DFT results

Crystal & Symmetry & Case & observed & Functional & Result \\
\hline
orthorhombic Lu2H2SeI2 & Imm2 & - & - & r²SCAN+D3 & mass per unit volume 7.63 g/cm³; ΔE vs. competing phases 148 meV per atom \\
CsTiOF3 & P31m & - & - & r²SCAN+rVV10 & mean atomic volume 16.8 Å³/atom \\
cubic MoH & Fm-3m & - & - & linear response in PBEsol & electron-phonon interaction constant λ 0.84 \\
orthorhombic NaCuZrS3 & Cmcm & - & band gap = 1.4 eV (powder, diffuse reflectance) & HSE06 hybrid DFT & calculated energy band gap 1.40 eV \\
orthorhombic BeInPO4 & Pna2_1 & - & - & r²SCAN+rVV10, for one domain at 0 K & magnitude of the longitudinal piezoelectric coefficient d33 along c 7.4 pC/N \\
Sc6ReSb2 & P-62m & - & - & DFT (PBE) & current spin polarization (I_maj − I_min)/(I_maj + I_min) 0.0 %; ωp,max/ωp,min 1.19 \\
HgZnI4 & P21/m & - & - & r2SCAN meta-GGA & me* 0.27 m₀ \\
cubic ZnAs2N4 & Fd-3m & temperature: 300, bands: hse06, carriers: electrons, doping: 19 & - & strained cells' levels (r²SCAN, without spin-orbit coupling) & electron deformation potential 11.50 eV \\
tetragonal PdO & P42/mmc & - & formation enthalpy = -115.5 kJ/mol (tetragonal, 298 K) & r2SCAN meta-GGA & enthalpy of formation -0.59 eV atom⁻¹ \\
tetragonal Cs2BaF4 & I4/mmm & - & - & r2SCAN meta-GGA & optical permittivity ε_opt 2.15 \\
orthorhombic K3Ba3AsP2 & Cmcm & - & - & r²SCAN+rVV10 & magnetization M 0.00 μB per atom \\
monoclinic ZrGeTe3Se & P2_1/m & - & - & r2SCAN meta-GGA & magnetization M 0.00 μB per atom \\
tetragonal thallium monoselenide & I4/mcm & - & formation enthalpy = -14.57 kcal/mol (298 K) & HSE06+D3 & enthalpy of formation -0.34 eV atom⁻¹ \\
B2 ScRh & - & - & - & phonons alone in r²SCAN, at 300 K & electron MFP at room temperature from r²SCAN 51.0 nm \\
tetragonal SrPd2Al2 & I4/mmm & wavelength: 633, thickness: 10 & - & PBEsol, from the optical spectrum & Drude plasma energy ħω_p 5.75 eV \\
orthorhombic NaCa3Ag2Sb3 & Amm2 & - & - & HSE06 hybrid DFT & enthalpy of formation -0.84 eV atom⁻¹ \\